Computed values

Experimentally, Fe0.333Co0.333Ni0.333 (alloy, Fm-3m) has a saturation moment per atom of 1.702 μB (5 K, SQUID magnetometry). Within revTPSS, intermetallic FeCoNi [I4mm, #107] is found to have a net magnetic moment μ of 1.69 μB/atom.
Within DFT-PBE, Mg$_{2}$N$_{4}$SiSn [Aem2, #39] (remark: doubtful: it includes the strain energy of another functional's geometry) is found to have a relative energy vs. I$\bar{4}$ ordering of 40.20 meV atom⁻¹.
Within rev-vdW-DF2, Ge$_{2}$SbScTe$_{5}$ [P3m1, #156] ((0001)-plane biaxial strain: -3%) is found to have an ε$_{⊥}$ (normal to the (0001) plane) of 2.426 %.
Within DFT-PBE, CHfMoN [R3m, #160] is found to have an enthalpy of formation of -0.76 eV atom⁻¹.
intermetallic Y$_{3}$In$_{2}$Ga$_{3}$ [P$\bar{6}$m2, #187] was studied in PET-OMat-S (machine-learned potential), where its enthalpy of formation equals -0.32 eV atom⁻¹.
Within r²SCAN+rVV10, S$_{3}$SeWZr [P3m1, #156] ((0001) biaxial strain, ε$_{∥}$ = +2.4%, ε$_{⊥}$ = 0) is found to have a computed band gap of 0.00 eV.
Within optB86b-vdW, intermetallic NiZnSn$_{2}$ [P$\bar{3}$m1, #164] is found to have a mean atomic volume of 19.2 Å³/atom.
As measured, MgZnO2 (alloy, P63mc) has a band gap of 4.5 eV (film). MgZnO2 [R-3m] was studied in GLLB-SC, where its computed lowest direct bandgap equals 5.198 eV.
intermetallic Co$_{3}$Ag$_{2}$Cu [P3m1, #156] ((0001)-plane biaxial strain: -1.6%) was studied in MACE-MPA-0 (machine-learned potential), where its strain energy per atom equals 7.191 meV atom⁻¹ and its mean biaxial stress (tension positive) equals -5.485 GPa.
Within MACE-MPA-0 (machine-learned potential), GeH$_{2}$Mg$_{2}$O$_{5}$ [Imm2, #44] (remark: without LO-TO splitting) is found to have a highest phonon wavenumber at q = 0 (without LO–TO splitting) of 3626 1/cm.
Within rev-vdW-DF2, a 2D sheet of SnSe$_{2}$ (tin diselenide) (cell parameters taken from SnS$_{2}$) is found to have a conduction band minimum below the vacuum level of 5.23 eV.
Within MS2, the lithium tantalum niobium oxide Li$_{2}$TaNbO$_{6}$ [P4/m, #83] is found to have an electron effective mass m* of 0.47 m0.
A 2D sheet of SSe$_{3}$Sn$_{4}$Te$_{4}$ was studied in DFT (LDA), where its computed band gap equals 0.00 eV.
Within EAM (force field), intermetallic Fe$_{4}$PtPdNi$_{2}$ [Pmm2, #25] ((100)-plane biaxial strain: -3%) is found to have a mean atomic volume of 11.9 Å³/atom.
the scandium aluminum nitride Sc$_{3}$AlN$_{4}$ [Pm$\bar{3}$m, #221] was studied in SevenNet-l3i5 (machine-learned potential), where its G$_{VRH}$ equals 134.9 GPa, its polycrystalline Young's modulus (Hill) equals 331.6 GPa, its second-order elastic constant C$_{11}$ equals 354.1 GPa, its second-order elastic constant C$_{12}$ equals 128.8 GPa and its second-order elastic constant C$_{44}$ equals 152.2 GPa.
GeIr$_{2}$Si [Pmn2$_{1}$, #31] was studied in DFT-PBEsol, where its unit-cell edge length a equals 3.359 Å, its b lattice parameter equals 5.582 Å, its c lattice constant equals 6.277 Å, its density equals 13.69 g cm⁻³, its ⟨d$_{NN}$⟩ equals 2.450 Å and its shortest Ge nearest-neighbour distance equals 2.473 Å.
A 2D sheet of hafnium platinum sulfide HfPtS$_{4}$ was studied in HSE06@PBE, where its ionization energy equals 6.58 eV.
the magnesium cadmium zinc sulfide MgCd$_{2}$ZnS$_{4}$ [R3m, #160] was studied in SevenNet-0 (machine-learned potential), where its mean atomic volume equals 23.8 Å³/atom.
Ag6MnO4 [P63mc] (on the lattice of Na6MnO4) was studied in DFT-PBEsol, where its spin polarization ratio near the Fermi energy equals 4.70 % and its highest spin magnetic moment among all atomic sites equals 1.484 Bohr magnetons.
In2AlBi3 [P3m1, no. 156] was studied in RPBE (remark: doubtful: it includes the strain energy of another functional's geometry), where its enthalpy of formation equals 0.03 eV atom⁻¹.
B$_{5}$GaN$_{4}$P$_{2}$ [P3m1, #156] was studied in GFN1-xTB (tight binding), where its mean atomic volume equals 11.0 Å³/atom.
Within DFT-PBEsol, Al$_{2}$In$_{2}$P$_{3}$Sb [Cmm2, #35] is found to have an electron effective mass m* of 0.14 m0.
Within PET-MAD-S 1.6 (machine-learned potential), the indium aluminum gallium arsenide In$_{3}$AlGaAs$_{5}$ [Cm, #8] (+0.5% strain applied along the [010] axis) is found to have a strain energy per atom of 0.164 meV atom⁻¹ and a uniaxial stress (tension positive) of 0.403 GPa.
the hafnium tin oxide Hf$_{3}$SnO$_{8}$ [Pmm2, #25] was studied in DFT (LDA) (remark: doubtful: it includes the strain energy of another functional's geometry), where its enthalpy of formation equals -3.34 eV atom⁻¹.